First-principles data

According to HSE06+D3(BJ), In3GaS4 (R3m) has a calculated direct gap Eg,dir of 1.699 eV, a directional harmonic mean hole mass ⟨1/mh*⟩⁻¹ of 0.360 m_e, an isotropic shear modulus μ (Hill approximation) of 21.19 GPa, an E_VRH of 53.33 GPa, an elastic stiffness constant C11 of 93.79 GPa and an elastic stiffness constant C12 of 30.01 GPa. At the PBE0 level, Al3BAs4 (R3m) shows a calculated direct gap Eg,dir of 1.831 eV. At the DSH level, copper titanium telluride (Cu4TiTe4) (I-42m, no. 121) shows a calculated direct gap Eg,dir of 2.049 eV. According to rev-vdW-DF2, double perovskite Ca3WO6 (+2.25% shear strain between [100] and [010]) has a calculated direct gap Eg,dir of 3.450 eV. At the HSE level, NaPbTeF (P4/nmm, no. 129) (at 6 GPa) shows a calculated direct gap Eg,dir of 2.090 eV. At the HSE level, SiGe (Imm2, no. 44) (at 1 GPa) shows a calculated direct gap Eg,dir of 0.864 eV. At the TPSSh level, InAl2BP4 (R3m) shows a calculated direct gap Eg,dir of 0.960 eV. According to HSE, Li2TiTeO6 (Fm-3m, no. 225) has a calculated direct gap Eg,dir of 3.772 eV and a median energy of optical transitions of 9.640 eV. As measured, Li2TiTeO6 (Pnn2) has a band gap of 3.67 eV.